Relaxed structures from a DFT study of interstitial Fe in BeO (P63mc)

They can include metastable forms and reference structures, such as a clean host or a free molecule. Learned potentials proposed many of the starting structures, and made any amorphous part.

A periodic cell (Be52FeO52, charge -1, net moment 3 μB), relaxed in HSE06 with forces of up to 0.15 eV/Å left:
105
Lattice="6.7271 6.991 0 -2.6908 9.3213 0 4.0363 2.3303 8.741" pbc="T T T"
Be 1.42 8.561 0.043
Be 2.683 10.886 0.006
Be 0.036 10.953 0.005
O -0.702 8.963 1.448
Fe 4.272 15.324 1.386
O 5.099 6.361 1.516
O 1.34 3.92 1.637
O 4.038 3.949 1.639
O 0.021 6.177 1.595
O 2.641 6.231 1.633
O 1.581 8.618 1.594
O 4.089 8.61 1.638
O 6.771 8.572 1.622
O 2.692 10.883 1.647
O 5.399 10.865 1.633
O 0.095 11.075 1.646
O 3.948 13.011 1.659
Be 1.368 10.074 2.144
Be 5.423 12.395 2.115
Be 2.707 3.214 2.182
Be 1.331 5.479 2.165
Be 3.986 5.485 2.158
Be 2.728 7.796 2.16
Be 5.367 7.791 2.161
Be 4.032 10.118 2.171
Be 6.739 10.112 2.161
Be -1.191 10.255 2.173
Be 2.612 12.383 2.188
Be -0.446 7.644 2.289
Be 4.414 14.041 2.793
O 2.672 3.136 3.835
O 3.999 5.447 3.827
O 1.317 5.45 3.83
O 2.707 7.77 3.828
O 5.386 7.751 3.819
O 8.075 7.772 3.811
O 1.331 10.098 3.823
O 4.025 10.1 3.833
O 6.716 10.102 3.814
O 5.33 12.433 3.849
O 0.033 7.765 3.893
O 2.644 12.399 3.867
O 3.918 14.633 4.112
Be 1.351 8.546 4.342
Be 4.035 8.537 4.349
Be 6.723 8.537 4.337
Be 5.364 15.503 4.328
Be 1.326 3.902 4.352
Be 4.006 3.901 4.368
Be 2.666 6.23 4.356
Be 5.324 6.206 4.396
Be 2.657 10.848 4.373
Be -0.004 10.882 4.355
Be 5.369 10.863 4.357
Be 6.713 13.219 4.38
Be 3.951 13.094 4.553
O 4.023 3.909 6.005
O 2.67 6.226 6.012
O 5.341 6.238 6.044
O 1.336 8.547 6.007
O 4.027 8.548 5.994
O 6.706 8.554 5.98
O 9.392 8.567 5.991
O 2.672 10.875 6.028
O 5.385 10.878 5.995
O 8.057 10.894 5.993
O 6.711 13.203 6.022
O 5.369 15.546 6.011
O 4.029 13.165 6.106
Be 2.675 3.131 6.52
Be 2.673 7.785 6.541
Be 5.365 7.784 6.547
Be 8.042 7.771 6.514
Be 4.043 10.095 6.52
Be 6.728 10.1 6.535
Be 8.058 12.442 6.549
Be 4.022 14.779 6.546
Be 6.708 14.769 6.54
Be 4.014 5.46 6.56
Be 1.308 10.094 6.553
Be 2.658 12.436 6.558
Be 5.389 12.415 6.584
O 7.994 7.775 8.142
O 4.116 10.096 8.129
O 9.416 10.143 8.146
O 2.711 12.53 8.146
O 7.91 17.04 8.144
O 4.022 5.465 8.199
O 6.718 5.485 8.189
O 2.67 7.791 8.189
O 5.362 7.789 8.18
O 6.763 10.107 8.168
O 5.387 12.446 8.204
O 8.066 12.45 8.193
O 6.691 14.751 8.19
Be 9.289 8.586 8.643
Be 4.04 3.902 8.717
Be 5.371 6.249 8.727
Be 4.029 8.573 8.718
Be 6.695 8.567 8.727
Be 8.083 10.9 8.736
Be 3.032 11.076 8.701
Be 9.408 13.224 8.725
Be 8.028 15.535 8.722
Be 5.369 15.57 8.72

A periodic cell (Be52FeO52, charge +4, net moment 2 μB), relaxed in DD-RSH-CAM with forces of up to 0.15 eV/Å left:
105
Lattice="6.7271 6.991 0 -2.6908 9.3213 0 4.0363 2.3303 8.741" pbc="T T T"
Be 1.355 3.894 0.012
Be 0 6.197 0.007
Be 2.674 6.224 0.005
Be 1.363 8.548 0.014
Be 2.692 10.871 0.019
Be 5.364 10.888 0.009
Be 1.342 13.184 0.012
Be 4 8.575 0.059
Be 0.045 10.889 0.083
Be 4.033 13.159 0.063
Fe 6.715 6.985 0.709
O -0.005 6.227 1.646
O 2.706 6.215 1.648
O 5.394 10.864 1.65
O 1.343 3.872 1.658
O 4.041 3.897 1.677
O 1.33 8.545 1.661
O 4.04 8.549 1.683
O 0.005 10.876 1.719
O 2.689 10.876 1.688
O 4.035 13.201 1.696
O 5.497 6.281 1.766
O 6.742 8.426 1.807
O -1.443 8.613 1.808
Be 2.684 3.121 2.189
Be 1.34 5.444 2.18
Be 3.979 5.424 2.186
Be 0.038 7.736 2.192
Be 2.681 7.766 2.194
Be 1.357 10.084 2.193
Be 4.048 10.107 2.192
Be 6.729 10.143 2.186
Be 2.691 12.421 2.184
Be 5.403 12.415 2.198
Be 5.296 7.845 2.372
Be -1.265 10.142 2.393
Be 4.059 14.649 2.373
O 1.343 5.441 3.826
O 4.044 5.446 3.833
O -0.008 7.762 3.831
O 2.682 7.769 3.832
O 6.732 10.093 3.822
O 5.392 12.422 3.841
O 2.702 3.112 3.897
O 5.362 7.777 3.921
O 1.349 10.1 3.905
O 4.042 10.097 3.856
O 2.687 12.422 3.912
O 4.037 14.732 3.925
O 8.099 7.78 3.964
Be 4.036 3.92 4.245
Be 2.718 10.851 4.237
Be 1.312 3.914 4.343
Be 1.337 8.496 4.35
Be 0.006 10.88 4.338
Be 2.666 6.23 4.355
Be 5.389 6.222 4.409
Be 4.008 8.535 4.4
Be 6.708 8.571 4.411
Be 5.404 10.88 4.362
Be 4.09 13.192 4.39
Be 6.729 13.198 4.378
Be 5.396 15.504 4.417
O 2.668 6.242 6.004
O 5.4 6.226 6.033
O 1.328 8.527 6.015
O 4.026 8.52 6.027
O 6.696 8.562 6.035
O 5.42 10.877 6.011
O 8.065 10.891 6.01
O 4.05 13.186 6.038
O 6.725 13.203 6.04
O 5.368 15.491 6.042
O 4.04 3.909 6.161
O 9.407 8.541 6.156
O 2.708 10.859 6.168
Be 2.734 12.445 6.231
Be 2.635 3.151 6.315
Be 1.346 10.027 6.303
Be 4.026 5.639 6.505
Be 7.894 7.661 6.506
Be 4.212 10.004 6.501
Be 2.672 7.772 6.572
Be 5.373 7.77 6.58
Be 6.739 10.11 6.577
Be 5.41 12.418 6.581
Be 8.06 12.452 6.567
Be 4.031 14.734 6.588
Be 6.715 14.729 6.585
Be 4.036 4.022 7.859
Be 9.302 8.475 7.857
Be 2.808 10.799 7.858
O 4.029 5.513 8.138
O 8.012 7.723 8.139
O 4.107 10.065 8.137
O 6.713 5.399 8.238
O 2.668 7.791 8.221
O 5.381 7.766 8.22
O 6.759 10.106 8.224
O 9.482 10.062 8.223
O 5.364 12.427 8.238
O 8.076 12.418 8.224
O 6.733 14.766 8.239
O 8.07 17.159 8.233
O 2.594 12.369 8.286

A periodic cell (Be52FeO52, charge +4, net moment 4 μB), relaxed in DD-RSH-CAM:
105
Lattice="6.7271 6.991 0 -2.6908 9.3213 0 4.0363 2.3303 8.741" pbc="T T T"
Be 1.355 3.894 0.013
Be 0.003 6.199 0.009
Be 2.674 6.225 0.011
Be 1.36 8.549 0.013
Be 3.994 8.583 0.029
Be 0.045 10.89 0.044
Be 2.689 10.874 0.012
Be 5.369 10.886 0.005
Be 1.343 13.187 0.013
Be 4.035 13.15 0.033
Fe 6.791 7.026 0.705
O -0.006 6.223 1.649
O 5.393 10.862 1.649
O 1.344 3.873 1.659
O 4.026 3.886 1.678
O 2.693 6.21 1.657
O 1.336 8.545 1.659
O 4.032 8.566 1.667
O -0.01 10.864 1.701
O 2.681 10.881 1.677
O 4.04 13.188 1.676
O 6.727 8.499 1.85
O 5.371 6.208 1.905
O -1.386 8.563 1.853
Be 2.676 3.107 2.193
Be 1.328 5.44 2.183
Be 0.034 7.748 2.207
Be 2.672 7.763 2.193
Be 1.353 10.084 2.191
Be 4.03 10.133 2.186
Be 6.739 10.13 2.201
Be 2.678 12.419 2.19
Be 5.414 12.395 2.191
Be 3.909 5.378 2.253
Be 5.292 8.005 2.386
Be -1.25 10.147 2.42
Be 4.195 14.562 2.39
O 1.338 5.439 3.829
O 2.683 7.766 3.83
O 6.727 10.101 3.845
O 5.386 12.425 3.835
O 2.697 3.104 3.896
O 4.021 5.429 3.873
O 0.001 7.756 3.853
O 5.359 7.767 3.905
O 1.346 10.1 3.896
O 4.037 10.094 3.852
O 2.684 12.42 3.894
O 4.029 14.732 3.913
O 8.097 7.778 3.976
Be 4.033 3.894 4.306
Be 2.711 10.855 4.265
Be 1.313 3.912 4.352
Be 2.649 6.229 4.366
Be 5.378 6.211 4.419
Be 1.339 8.502 4.355
Be 3.993 8.534 4.4
Be 6.716 8.578 4.417
Be 0.013 10.881 4.364
Be 5.4 10.884 4.363
Be 4.069 13.173 4.397
Be 6.729 13.197 4.381
Be 5.408 15.505 4.422
O 2.663 6.246 6.005
O 5.403 6.23 6.029
O 1.331 8.522 6.011
O 4.031 8.514 6.019
O 6.695 8.558 6.037
O 5.419 10.877 6.009
O 8.059 10.897 6.008
O 4.06 13.195 6.022
O 6.722 13.203 6.039
O 5.366 15.496 6.041
O 4.037 3.913 6.135
O 9.403 8.538 6.142
O 2.716 10.85 6.146
Be 2.619 3.161 6.368
Be 1.35 10.011 6.358
Be 2.76 12.455 6.364
Be 4.024 5.648 6.492
Be 7.896 7.664 6.502
Be 4.216 9.998 6.486
Be 2.672 7.771 6.568
Be 5.375 7.769 6.584
Be 6.737 10.113 6.572
Be 5.411 12.421 6.574
Be 8.054 12.456 6.563
Be 4.037 14.735 6.585
Be 6.716 14.729 6.577
Be 4.039 4.032 7.807
Be 9.312 8.482 7.807
Be 2.82 10.792 7.81
O 4.031 5.511 8.124
O 4.107 10.062 8.126
O 2.668 12.41 8.132
O 6.72 5.413 8.232
O 8.032 7.739 8.153
O 2.676 7.787 8.212
O 5.386 7.766 8.221
O 6.753 10.105 8.219
O 9.456 10.076 8.154
O 5.373 12.426 8.228
O 8.076 12.426 8.216
O 6.73 14.766 8.23
O 8.067 17.13 8.162

A periodic cell (Be52FeO52, charge -3, net moment 1 μB), relaxed in DD-RSH-CAM with forces of up to 0.18 eV/Å left:
105
Lattice="6.7271 6.991 0 -2.6908 9.3213 0 4.0363 2.3303 8.741" pbc="T T T"
Be -0.023 6.222 0.005
Be 1.378 8.559 0.016
Be 4.031 8.59 0.018
Be 0.005 10.919 0.012
Be 2.698 10.922 0.021
Be 5.388 10.914 0.005
Be 1.352 13.237 0.001
Be 2.638 6.249 0.057
Be 3.968 13.401 0.192
O 4.627 6.639 1.3
O -0.988 8.766 1.437
Fe 3.842 15.525 1.392
O 1.331 3.907 1.645
O 3.997 3.853 1.63
O 2.387 6.331 1.594
O 6.749 8.577 1.587
O -0.083 6.215 1.662
O 1.376 8.593 1.651
O 3.967 8.741 1.654
O 5.442 10.816 1.656
O 2.626 10.867 1.662
O 0.012 10.962 1.667
O 4.08 12.783 1.822
Be 4.565 5.311 2.143
Be 0.012 7.793 2.135
Be 2.675 7.773 2.141
Be 2.681 3.165 2.178
Be 1.297 5.475 2.173
Be 5.253 7.812 2.156
Be -1.312 10.119 2.174
Be 1.321 10.108 2.173
Be 6.754 10.073 2.156
Be 4.017 10.177 2.199
Be 5.446 12.31 2.247
Be 2.633 12.374 2.222
Be 3.854 14.134 2.588
Be 5.542 6.129 3.736
O 2.69 3.123 3.84
O 1.343 5.444 3.846
O 4.019 5.442 3.848
O 0.026 7.759 3.82
O 2.697 7.781 3.827
O 5.352 7.824 3.819
O 8.085 7.752 3.838
O 1.342 10.096 3.84
O 6.753 10.077 3.824
O 4.045 10.12 3.857
O 2.678 12.397 3.905
O 5.447 12.358 3.913
O 4.168 14.55 4.123
Be 2.732 6.223 4.33
Be 6.714 8.518 4.338
Be 1.352 3.9 4.352
Be 4.048 3.935 4.368
Be 1.356 8.535 4.354
Be 4.034 8.531 4.371
Be 5.42 10.836 4.389
Be -0.005 10.885 4.356
Be 2.692 10.866 4.377
Be 6.751 13.203 4.391
Be 5.41 15.484 4.384
Be 4.085 13.075 4.531
O 4.052 3.908 6.005
O 2.695 6.239 6.024
O 4.032 8.547 6.015
O 1.354 8.553 6
O 6.723 8.555 5.985
O 9.415 8.57 5.987
O 2.724 10.881 5.991
O 5.414 10.862 6.027
O 8.07 10.904 5.992
O 6.739 13.225 6.048
O 5.418 15.541 6.032
O 4.067 13.142 6.112
O 5.407 6.222 6.167
Be 2.7 3.153 6.505
Be 4.079 5.485 6.541
Be 8.049 7.761 6.508
Be 1.372 10.121 6.514
Be 4.069 10.082 6.534
Be 5.383 7.735 6.557
Be 2.686 7.789 6.584
Be 6.749 10.093 6.552
Be 2.694 12.444 6.55
Be 5.41 12.419 6.601
Be 8.093 12.46 6.557
Be 4.026 14.778 6.555
Be 6.748 14.794 6.591
O 7.975 7.749 8.092
O 4.116 10.1 8.146
O 1.475 10.184 8.057
O 9.398 10.201 8.091
O 2.713 12.502 8.144
O 6.741 5.449 8.224
O 4.024 5.464 8.204
O 2.684 7.801 8.224
O 5.348 7.791 8.202
O 6.747 10.138 8.182
O 5.401 12.446 8.228
O 8.068 12.48 8.202
O 6.728 14.799 8.225
Be 9.167 8.648 8.632
Be 2.822 10.941 8.614
Be 4.033 3.906 8.699
Be 5.378 6.242 8.714

A periodic cell (Be52FeO52, charge -1, net moment 1 μB), relaxed in DD-RSH-CAM:
105
Lattice="6.7271 6.991 0 -2.6908 9.3213 0 4.0363 2.3303 8.741" pbc="T T T"
Be 1.424 8.561 0.041
Be 2.689 10.886 0.002
Be 4 13.224 0.03
O -0.641 8.968 1.428
O 5.103 6.344 1.536
Fe 4.299 15.681 1.465
O 1.338 3.929 1.638
O 4.043 3.945 1.645
O -0.034 6.185 1.619
O 2.63 6.225 1.633
O 1.611 8.622 1.58
O 4.092 8.598 1.642
O 6.772 8.584 1.605
O 5.402 10.847 1.637
O 2.693 10.864 1.644
O 0.108 11.089 1.639
O 3.954 12.946 1.694
Be 1.383 10.063 2.136
Be 2.712 3.22 2.182
Be 1.309 5.487 2.17
Be 3.978 5.48 2.159
Be -0.475 7.662 2.247
Be 2.727 7.79 2.159
Be 5.337 7.79 2.183
Be 4.033 10.104 2.169
Be 6.741 10.11 2.16
Be -1.134 10.268 2.174
Be 2.614 12.348 2.199
Be 5.384 12.356 2.163
Be 4.194 14.191 2.586
O 2.677 3.135 3.839
O 1.317 5.45 3.835
O 4 5.441 3.831
O 2.689 7.765 3.833
O 5.378 7.753 3.828
O 8.084 7.781 3.815
O 1.328 10.085 3.824
O 4.025 10.09 3.835
O 6.723 10.094 3.816
O -0.033 7.751 3.853
O 2.643 12.386 3.872
O 5.359 12.399 3.854
O 3.927 14.616 4.061
Be 1.318 8.533 4.328
Be 6.727 8.537 4.339
Be 5.34 15.503 4.344
Be 1.331 3.899 4.356
Be 4.013 3.894 4.372
Be 2.666 6.226 4.359
Be 5.329 6.194 4.39
Be 4.021 8.534 4.36
Be 2.659 10.84 4.376
Be 0.004 10.881 4.364
Be 5.376 10.853 4.364
Be 6.702 13.204 4.378
Be 3.992 13.095 4.499
O 4.025 3.903 6.008
O 2.67 6.224 6.016
O 5.351 6.228 6.034
O 1.326 8.544 6.005
O 4.022 8.541 6.002
O 6.71 8.544 5.988
O 9.402 8.56 6.001
O 2.675 10.865 6.029
O 5.388 10.867 6.003
O 8.062 10.889 5.997
O 6.714 13.205 6.023
O 5.364 15.543 6.006
O 4.036 13.166 6.075
Be 2.679 3.124 6.531
Be 2.665 7.783 6.547
Be 5.363 7.777 6.547
Be 8.049 7.77 6.523
Be 4.046 10.088 6.526
Be 6.732 10.095 6.537
Be 2.674 12.434 6.544
Be 8.059 12.437 6.549
Be 4.023 14.769 6.544
Be 6.711 14.768 6.548
Be 4.017 5.457 6.55
Be 1.316 10.091 6.576
Be 5.388 12.413 6.574
O 8.014 7.774 8.149
O 4.109 10.088 8.135
O 2.725 12.523 8.135
O 4.027 5.466 8.188
O 6.725 5.485 8.184
O 2.668 7.785 8.197
O 5.361 7.787 8.187
O 6.766 10.099 8.167
O 9.419 10.139 8.155
O 8.07 12.445 8.193
O 5.39 12.451 8.195
O 6.7 14.761 8.196
O 7.969 17.065 8.188
Be 4.048 3.911 8.698
Be 5.374 6.247 8.726
Be 4.018 8.564 8.726
Be 6.702 8.562 8.727
Be 9.318 8.572 8.672
Be 8.085 10.894 8.735
Be 3.006 11.051 8.691
Be 9.409 13.22 8.728
Be 4.077 13.283 8.738
Be 5.376 15.568 8.725

A periodic cell (Be52FeO52, charge -1, net moment 3 μB), relaxed in DD-RSH-CAM with forces of up to 0.10 eV/Å left:
105
Lattice="6.7271 6.991 0 -2.6908 9.3213 0 4.0363 2.3303 8.741" pbc="T T T"
Be 1.425 8.567 0.044
Be 2.685 10.889 0.003
Be 0.038 10.961 0.002
O -0.694 8.965 1.416
Fe 4.248 15.332 1.426
O 5.075 6.38 1.507
O 1.339 3.919 1.637
O 4.04 3.95 1.639
O 0.009 6.176 1.6
O 2.633 6.234 1.63
O 1.59 8.635 1.587
O 4.089 8.615 1.637
O 6.77 8.556 1.617
O 2.697 10.889 1.645
O 5.401 10.859 1.633
O 0.1 11.078 1.643
O 3.959 13.016 1.669
Be 1.382 10.081 2.144
Be 5.426 12.384 2.113
Be 2.71 3.213 2.18
Be 1.326 5.484 2.161
Be 3.978 5.49 2.152
Be 2.719 7.805 2.16
Be 5.348 7.796 2.158
Be 4.032 10.117 2.169
Be 6.742 10.106 2.158
Be -1.172 10.249 2.155
Be 2.624 12.385 2.186
Be -0.457 7.664 2.3
Be 4.424 14.024 2.832
O 2.672 3.138 3.836
O 1.317 5.447 3.829
O 3.991 5.447 3.828
O 5.387 7.748 3.817
O 2.712 7.772 3.831
O 8.081 7.771 3.798
O 1.334 10.098 3.827
O 4.027 10.101 3.835
O 6.717 10.1 3.809
O 5.328 12.441 3.847
O 0.056 7.763 3.903
O 2.639 12.393 3.871
O 3.89 14.608 4.128
Be 1.357 8.547 4.346
Be 6.726 8.532 4.332
Be 5.365 15.487 4.293
Be 1.326 3.901 4.351
Be 4.004 3.9 4.367
Be 2.665 6.231 4.355
Be 5.317 6.198 4.402
Be 4.038 8.537 4.351
Be 2.655 10.848 4.373
Be -0.003 10.879 4.352
Be 5.37 10.865 4.356
Be 6.722 13.222 4.383
Be 3.937 13.084 4.567
O 4.022 3.909 6.005
O 2.669 6.226 6.015
O 5.337 6.239 6.049
O 4.026 8.549 5.996
O 1.341 8.553 6.014
O 6.709 8.551 5.979
O 9.396 8.562 5.989
O 2.671 10.872 6.03
O 5.386 10.875 5.995
O 8.061 10.893 5.993
O 6.709 13.205 6.025
O 5.369 15.541 6.006
O 4.029 13.157 6.111
Be 2.676 3.128 6.519
Be 2.671 7.786 6.544
Be 5.364 7.784 6.545
Be 8.043 7.765 6.508
Be 4.044 10.093 6.523
Be 6.731 10.1 6.532
Be 8.056 12.443 6.545
Be 4.024 14.779 6.54
Be 6.71 14.773 6.537
Be 4.012 5.459 6.56
Be 1.309 10.094 6.568
Be 2.657 12.435 6.559
Be 5.391 12.413 6.586
O 7.997 7.778 8.139
O 4.111 10.098 8.13
O 9.414 10.143 8.143
O 2.71 12.53 8.142
O 4.021 5.463 8.199
O 6.721 5.489 8.186
O 2.67 7.787 8.193
O 5.36 7.787 8.18
O 6.761 10.107 8.168
O 8.066 12.45 8.189
O 5.388 12.451 8.204
O 6.693 14.754 8.192
O 7.923 17.045 8.165
Be 9.281 8.588 8.641
Be 4.039 3.9 8.713
Be 5.371 6.247 8.727
Be 4.029 8.571 8.722
Be 6.691 8.566 8.724
Be 8.082 10.903 8.733
Be 3.048 11.093 8.695
Be 9.407 13.221 8.724
Be 8.026 15.533 8.721
Be 5.369 15.573 8.717

A periodic cell (Be52FeO52, charge -2), relaxed in DD-RSH-CAM with forces of up to 0.11 eV/Å left:
105
Lattice="6.7271 6.991 0 -2.6908 9.3213 0 4.0363 2.3303 8.741" pbc="T T T"
Be 3.925 8.719 0.006
Be 1.524 12.459 0.192
Fe 1.844 10.431 0.809
O 2.678 6.238 1.647
O 5.375 6.226 1.643
O 5.378 10.878 1.635
O 4.027 13.207 1.629
O 1.351 3.895 1.653
O 4.01 3.893 1.706
O -0.01 6.205 1.652
O -1.366 8.546 1.656
O 1.302 8.532 1.711
O 4.026 8.543 1.668
O 6.691 8.558 1.658
O -0.1 10.859 1.796
Be 4.029 5.434 2.138
Be 2.683 3.104 2.223
Be 1.35 5.447 2.169
Be -0.033 7.752 2.184
Be 2.676 7.786 2.181
Be 5.356 7.771 2.17
Be -1.413 10.1 2.215
Be 4.007 10.086 2.213
Be 6.726 10.106 2.175
Be 2.645 12.377 2.163
Be 5.357 12.422 2.169
Be 4.011 14.759 2.166
O 2.635 10.82 2.44
Be 1.138 10.034 2.521
O 1.347 5.451 3.822
O 4.032 5.468 3.818
O -0.025 7.753 3.843
O 2.688 7.793 3.828
O 5.379 7.76 3.831
O 6.752 10.104 3.816
O 5.371 12.427 3.818
O 4.034 14.783 3.814
O 2.687 3.122 3.874
O 8.02 7.775 3.868
O 4.147 10.04 3.913
O 2.682 12.546 3.924
O 1.187 10.042 4.047
Be 2.7 10.9 4.132
Be 2.712 6.242 4.329
Be 1.35 3.891 4.357
Be 4.036 3.923 4.393
Be 5.38 6.223 4.353
Be 1.335 8.513 4.415
Be 4.059 8.542 4.389
Be 6.703 8.552 4.376
Be 5.406 10.858 4.365
Be 4.017 13.243 4.368
Be 6.709 13.2 4.353
Be 5.357 15.554 4.371
Be -0.075 10.9 4.466
O 2.743 6.254 5.946
O 4.021 3.926 6.041
O 5.399 6.237 6.004
O 4.056 8.541 6.027
O 1.404 8.555 5.997
O 6.716 8.568 6.006
O 2.708 10.903 6.029
O 5.401 10.858 5.965
O 8.071 10.89 5.984
O 6.733 13.218 5.996
O 4.028 13.256 5.974
O 5.386 15.573 5.991
O 9.406 8.593 6.066
Be 8.14 12.448 6.438
Be 2.723 7.783 6.542
Be 1.372 10.146 6.535
Be 4.025 10.114 6.525
Be 6.726 10.117 6.538
Be 2.689 12.443 6.538
Be 5.335 12.408 6.476
Be 4.061 14.785 6.55
Be 6.754 14.836 6.462
Be 2.679 3.15 6.597
Be 4.066 5.465 6.551
Be 5.401 7.783 6.56
Be 8.072 7.807 6.621
O 5.04 12.206 7.959
O 8.323 12.487 7.993
O 6.906 14.946 7.994
O 6.729 5.427 8.165
O 4.112 5.477 8.205
O 2.74 7.788 8.196
O 5.408 7.78 8.204
O 8.071 7.942 8.168
O 3.996 10.036 8.205
O 6.697 10.136 8.171
O 9.395 10.177 8.221
O 2.618 12.455 8.213
O 8.092 17.161 8.197
Be 7.17 13.452 8.456
Be 5.331 10.84 8.63
Be 4.022 13.205 8.65
Be 4.009 3.911 8.734
Be 5.46 6.231 8.733
Be 4.056 8.538 8.734
Be 6.77 8.572 8.716
Be 9.374 8.599 8.709
Be 2.683 10.911 8.725
Be 9.524 13.233 8.711
Be 8.12 15.638 8.703

A periodic cell (Be52FeO52, charge -2), relaxed in DD-RSH-CAM with forces of up to 0.12 eV/Å left:
105
Lattice="6.7271 6.991 0 -2.6908 9.3213 0 4.0363 2.3303 8.741" pbc="T T T"
Be 3.484 9.035 0.156
Be 1.495 12.486 0.171
Fe 1.762 10.343 0.77
O 1.363 3.891 1.649
O 2.684 6.235 1.648
O 5.376 6.226 1.641
O 5.368 10.872 1.642
O 4.027 13.199 1.643
O 4.034 3.868 1.696
O -0.007 6.202 1.661
O -1.361 8.548 1.658
O 4.003 8.565 1.693
O 6.707 8.56 1.655
O 1.285 8.53 1.807
O -0.049 10.852 1.809
Be 4.037 5.436 2.125
Be 5.352 7.781 2.137
Be 2.694 3.095 2.227
Be 1.357 5.445 2.173
Be -0.034 7.75 2.207
Be 2.668 7.782 2.21
Be -1.392 10.103 2.206
Be 6.732 10.101 2.169
Be 5.366 12.418 2.172
Be 4.015 14.771 2.159
Be 4.01 10.085 2.261
Be 2.664 12.432 2.267
O 2.636 10.856 2.361
Be 1.158 10.009 2.55
O 1.351 5.449 3.83
O 4.038 5.462 3.811
O 5.382 7.768 3.825
O 6.753 10.104 3.811
O 5.377 12.429 3.822
O 4.039 14.79 3.809
O 2.698 3.12 3.874
O -0.028 7.749 3.868
O 2.696 7.783 3.853
O 8.04 7.774 3.864
O 4.123 10.051 3.916
O 2.69 12.545 3.916
O 1.232 10.049 4.062
Be 2.699 10.894 4.147
Be 2.72 6.234 4.337
Be 5.382 6.231 4.343
Be 1.357 3.887 4.362
Be 4.035 3.93 4.401
Be 1.344 8.506 4.431
Be 4.062 8.536 4.394
Be 6.713 8.549 4.368
Be 5.409 10.857 4.359
Be 6.719 13.199 4.363
Be 4.029 13.256 4.362
Be 5.364 15.556 4.378
Be -0.056 10.898 4.47
O 5.407 10.85 5.948
O 4.037 3.927 6.023
O 2.749 6.243 5.953
O 5.401 6.244 5.995
O 1.405 8.546 6.014
O 4.059 8.543 6.029
O 6.722 8.562 5.999
O 2.713 10.908 6.033
O 8.083 10.883 5.984
O 6.74 13.211 6.01
O 4.028 13.267 5.951
O 5.392 15.571 5.999
O 9.413 8.576 6.058
Be 5.333 12.407 6.431
Be 8.159 12.427 6.45
Be 1.378 10.142 6.546
Be 4.026 10.114 6.523
Be 6.745 10.111 6.532
Be 2.687 12.443 6.533
Be 4.058 14.796 6.526
Be 6.758 14.835 6.473
Be 2.701 3.132 6.626
Be 4.073 5.458 6.55
Be 2.73 7.774 6.551
Be 5.406 7.786 6.561
Be 8.079 7.811 6.621
O 4.98 12.2 7.889
O 8.318 12.503 8.005
O 6.904 14.931 8.025
O 6.725 5.434 8.145
O 6.672 10.122 8.149
O 4.114 5.475 8.2
O 2.747 7.781 8.204
O 5.41 7.78 8.206
O 8.079 7.931 8.168
O 3.995 10.028 8.207
O 9.52 10.096 8.177
O 2.632 12.456 8.21
O 8.113 17.129 8.198
Be 7.118 13.427 8.394
Be 5.325 10.843 8.549
Be 3.991 13.206 8.549
Be 4.004 3.887 8.72
Be 5.453 6.233 8.726
Be 4.061 8.533 8.739
Be 6.786 8.583 8.71
Be 9.391 8.616 8.689
Be 2.686 10.904 8.723
Be 9.526 13.22 8.713
Be 8.135 15.629 8.712

A periodic cell (Be52FeO52, charge -3, net moment 1 μB), relaxed in r2SCAN:
105
Lattice="6.7271 6.991 0 -2.6908 9.3213 0 4.0363 2.3303 8.741" pbc="T T T"
Be 1.363 3.901 0.024
Be -0.014 6.221 0.023
Be 2.687 6.236 0.009
Be 5.378 6.234 -0.001
Be 1.358 13.201 -0.001
Be 4.04 13.241 0.037
Be 1.322 8.575 0.057
Be 5.405 10.881 0.072
O 3.48 11.26 1.326
O -0.258 11.008 1.536
Fe 1.623 10.958 1.491
O 4.07 4.05 1.602
O 4.05 8.492 1.588
O 6.697 8.554 1.644
O 5.687 10.926 1.599
O 1.444 3.932 1.662
O -0.023 6.177 1.66
O 2.709 6.216 1.654
O 5.391 6.282 1.655
O 1.247 8.217 1.675
O -1.339 8.595 1.655
O 4.11 13.394 1.667
Be 5.364 12.364 2.141
Be 2.795 3.11 2.206
Be 1.35 5.442 2.174
Be 4.054 5.501 2.175
Be -0.093 7.669 2.203
Be 2.701 7.757 2.183
Be 5.371 7.83 2.175
Be 3.516 9.948 2.177
Be -1.368 10.135 2.166
Be 6.813 10.117 2.175
Be 2.742 12.488 2.192
Be 4.046 14.847 2.191
Be 1.532 9.491 2.535
Be 2.462 10.87 3.663
O 1.34 5.432 3.843
O 4.032 5.461 3.837
O 5.352 7.795 3.84
O 8.029 7.784 3.838
O 4.026 10.098 3.823
O 6.74 10.098 3.842
O 5.359 12.417 3.829
O 2.699 3.111 3.87
O -0.057 7.709 3.873
O 2.67 7.734 3.881
O 2.716 12.526 3.87
O 4.025 14.808 3.85
O 1.171 9.92 4.066
Be 5.323 10.862 4.315
Be 1.342 3.872 4.361
Be 4.054 3.89 4.37
Be 2.692 6.202 4.377
Be 5.366 6.246 4.364
Be 3.993 8.599 4.373
Be 6.698 8.564 4.362
Be -0.042 10.859 4.396
Be 4.036 13.218 4.374
Be 6.691 13.162 4.367
Be 5.362 15.555 4.368
Be 1.305 8.44 4.501
O 4.023 3.898 6.016
O 2.7 6.208 6.012
O 5.368 6.237 6.007
O 4.021 8.547 6.032
O 6.702 8.555 6.02
O 5.363 10.869 5.995
O 8.059 10.864 6
O 4.032 13.235 6.011
O 6.716 13.193 6.013
O 5.374 15.566 6.002
O 1.351 8.495 6.082
O 9.384 8.563 6.05
O 2.67 10.878 6.14
Be 1.363 10.118 6.548
Be 3.985 10.128 6.548
Be 6.693 10.116 6.549
Be 2.678 12.395 6.528
Be 5.351 12.413 6.546
Be 8.085 12.411 6.517
Be 4.028 14.782 6.533
Be 6.712 14.771 6.543
Be 2.686 3.113 6.553
Be 4.041 5.436 6.562
Be 2.694 7.758 6.591
Be 5.361 7.786 6.562
Be 8.058 7.793 6.567
O 6.718 5.493 8.143
O 5.301 12.392 8.136
O 8.141 12.383 8.096
O 6.741 14.854 8.112
O 4.073 5.443 8.183
O 2.69 7.779 8.211
O 5.376 7.788 8.21
O 8.058 7.807 8.19
O 4.021 10.089 8.223
O 6.71 10.112 8.193
O 9.419 10.107 8.187
O 2.651 12.448 8.179
O 8.056 17.117 8.221
Be 4.033 3.905 8.739
Be 2.688 10.9 8.718
Be 8.067 10.885 8.714
Be 3.987 13.251 8.688
Be 6.93 13.308 8.658
